1. orthorhombic IrRu₃ (Pmmm, no. 47): HSE06 hybrid DFT formation energy 0.0 eV atom⁻¹
2. monoclinic LaSn (P2₁/m, no. 11): rVV10 electronic density of states near the Fermi level (within about 0.4 eV) 0.806 states/eV per atom
3. triclinic Hg₃GeS₄ (P1, no. 1): rVV10 mass per unit volume 6.717 g/cc, average nearest-neighbor distance 2.387 Å, length of lattice vector a 5.445 Å, lattice constant b 6.464 Å, c 6.574 Å, average S-site bond length (first coordination sphere) 2.265 Å
4. monoclinic K₂AcAlSe₄ (P2/m, no. 10): r2SCAN meta-GGA volume per atom 30 Å^3/atom
5. cubic PdSi (Pm3̄m, no. 221): rev-vdW-DF2 electronic density of states near the Fermi level (within about 0.2 eV) 0.385 states/eV per atom, ⟨vF⟩ 8.893 10⁵ m/s
6. monoclinic Zr₄V₃CrGe₄ (C2/m, no. 12): DFT (PBEsol) volume per atom 16 Å^3/atom
7. SrIrIn2 (Cmcm): HSE06 hybrid DFT volume per atom 24 Å^3/atom
8. monoclinic BiSbNb₂O₈ (Cm, no. 8): SevenNet-0 (machine-learned potential) (remark: doubtful: the cell and its end members may not have kept one structure) mixing energy relative to BiNbO₄ and SbNbO₄ in the Cmc21 structure -4.485 meV/atom
9. orthorhombic CuGeO₃, -0.5% [010] uniaxial strain: r2SCAN+D3(BJ) (remark: not the ground state) length of lattice vector a 8.265 Å, lattice constant b 2.922 Å, c 4.852 Å, mass per unit volume 5.220 g/cc, average nearest-neighbor distance 1.787 Å, smallest first-neighbour distance of oxygen 1.743 Å; vs experimental value: CuGeO3 (Pmma): a = 8.5, b = 2.93, c = 4.8 Å (diffraction, on the paper's own axes); unstrained CuGeO3 (Pmma): density = 5.11 g/cm³
10. tetragonal RbKMg₂Sb₂ (P4mm, no. 99): HSE06 hybrid DFT calculated band gap Eg 1.7 eV
11. cubic CrNi₅ (F4̄3m, no. 216): rMS-RPBEl (remark: not the ground state) formation energy 0.2 eV atom⁻¹
12. cubic Mg₂LaAg (F4̄3m, no. 216): r2SCAN meta-GGA compression modulus 48 GPa
13. NiAs-type IrSn, at a pressure of 3 GPa: PET-OMat-S (machine-learned potential) (remark: without LO-TO splitting) ω_max(Γ) 177 cm-1
14. monoclinic In₂O₃ (C2/m, no. 12): PET-OMAD-S (machine-learned potential) volume per atom 12 Å^3/atom; vs experimental value: In2O3 (R-3c): volume = 12.61 Å³/atom (diffraction)
15. Zr2Mo3Ir (R-3m): optB88-vdW volume per atom 18 Å^3/atom
16. hexagonal Sc₃CoAl₃Ge₂ (P6̄2m, no. 189): HSE12s calculated band gap Eg 0.0 eV